Calculated properties

orthorhombic BaBiCuS3 (space group Cmcm, orthorhombic) | MACE-MPA-0 (machine-learned potential) | wavenumber of the lowest-lying optical phonon at the Brillouin zone centre (negative if imaginary) 30.62 cm-1
tetragonal scheelite BiO4V | HSE | calculated min. direct gap 3.493 eV | harmonic average of the effective mass of holes over crystal directions 1.102 mₑ
cubic NbO (space group Pm-3m, cubic), uniaxially strained by +1.5% along [111], zero transverse strain | PBEsol+DMFT | largest screened d-shell local moment in the paramagnetic phase 0.131 μ_B | instantaneous d-shell moment (maximum over sites) 1.583 μ_B | m*/m_band 1.131
tetragonal HfTe (space group P4/nmm, tetragonal), biaxially strained by +3.6% in the (001) plane, cell otherwise fixed | LDA (VWN) (remark: doubtful) | average Fermi velocity 2.846 10⁵ m/s
orthorhombic Al2Ge2InPtSr3 (space group Amm2, orthorhombic) | PET-OMAD-S (machine-learned potential) | formation energy per atom -0.63 eV/atom
tetragonal BeHg3S4 (space group I-42m, tetragonal) | B3LYP | calculated band gap 1.67 eV
monoclinic O6Sr2TaY (space group P21/c, monoclinic), at 12 gigapascals | r²SCAN | volume per atom 13.2 A^3/atom [experiment: O6Sr2TaY (P21/c) at ambient pressure: volume 14.04 Å³/atom (293 K, diffraction)]
orthorhombic RhSbTe (space group Pmn21, orthorhombic) | LAK | average DOS within approximately ±0.2 eV of the Fermi level 0.129 states/eV per atom
MgCdTe2 (space group Amm2), +1% uniaxial strain along [010] | r²SCAN | volume per atom 35.1 A^3/atom
trigonal AgTe2Y (space group P-3m1, trigonal) | RPA@r2SCAN | formation energy per atom -1.08 eV/atom
tetragonal IrMn (space group P4/mmm, tetragonal) | BEEF-vdW | volume per atom 13.4 A^3/atom [experiment: volume 13.53 Å³/atom (diffraction)]
Co4Pt5Cu (space group P4/mmm) | DFT-LDA | net magnetic moment μ 0.89 μ_B/atom
trigonal Se4TaTe2Ti2 (space group P3m1, trigonal), at the lattice parameters of TaMo2Se4Te2 | r2SCAN+D3(BJ) | calculated band gap 0.00 eV
Cl2Cu, isolated sheet, in-plane uniaxial ε = -2.4%, ⊥ shortest lattice translation | r²SCAN | EA 6.30 eV
monoclinic C6H8Cl2N2Pd (space group P2/c, monoclinic) | r2SCAN+rVV10 | calculated band gap 1.55 eV
monoclinic B8NbV7 (space group C2, monoclinic), biaxially strained by +3% in the (001) plane, cell otherwise fixed | v2-sregTM | calculated band gap 0.00 eV
tetragonal N3Ti2Y (space group I4/mmm, tetragonal) | r²SCAN | average DOS within approximately ±0.2 eV of the Fermi level 0.403 states/eV per atom
chalcopyrite CdGeP2 (space group I-42d, tetragonal) | GGA-PBEsol | calculated band gap 0.83 eV [experiment: band gap 1.72 eV (chalcopyrite)]
InAl3SbAs3 (space group P3m1) | PET-OMat-S (machine-learned potential) | formation energy per atom -0.30 eV/atom
tetragonal O2Ta (space group I41/a, tetragonal), +3% shear, axes [110] and [001] | r2SCAN+SOC | electron band mass 1.75 mₑ
cubic Cd3Cl3Sb (space group Pm-3m, cubic), at the lattice parameters of Cd3SbBr3 | DFT-LDA | average DOS within approximately ±0.2 eV of the Fermi level 0.129 states/eV per atom
rhombohedral AlLi2O4Sc (space group R-3m, rhombohedral) | SevenNet-l3i5 (machine-learned potential) (remark: without LO-TO splitting) | highest Γ-point phonon frequency 956 cm-1
trigonal Cd2PtSSe2 (space group P-3m1, trigonal) | GGA-PBEsol | wavenumber of the lowest-lying optical phonon at the Brillouin zone centre (negative if imaginary) 51.53 cm-1 | reflectivity at 589 nm 41.59 % | real part of the complex refractive index at 589 nm 3.311 | extinction coefficient k at 589 nm 2.022 | real part of the complex refractive index at 193 nm 1.231 | extinction coefficient k at 193 nm 1.830
orthorhombic GeLi8O8Sn (space group Amm2, orthorhombic), +4.5% shear, axes [010] and [001] | r²SCAN | harmonic average of the effective mass of holes over crystal directions 1.596 mₑ | median optical transition energy 10.26 eV | E_strain 2.830 meV/atom | τ_shear 1.968 GPa
O3-CrLiO2, ferromagnetic configuration | r²SCAN | net magnetic moment μ 0.75 μ_B/atom
LaSbS (space group Pmmn), on the lattice of LaAsS | HSE (remark: doubtful) | average DOS within approximately ±0.4 eV of the Fermi level 0.061 states/eV per atom
cubic Cl6CrCs2In (space group Fm-3m, cubic) | HSE (remark: not the ground state) | calculated band gap 2.31 eV
tetragonal LiLuO2 (space group I41/amd, tetragonal) | DFT-LDA | electron band mass 0.43 mₑ
BiNi2GaO6 (space group R3) | GGA-PBEsol | bulk modulus B_0 165 GPa
monoclinic GaN2Y (space group C2/m, monoclinic) | r²SCAN | volume per atom 12.5 A^3/atom
cubic InLiPdZr (space group P-43m, cubic) | HSE | average DOS within approximately ±0.4 eV of the Fermi level 0.214 states/eV per atom
monoclinic Br5MnMo (space group C2/c, monoclinic) | evGW0@r2SCAN | calculated band gap 3.12 eV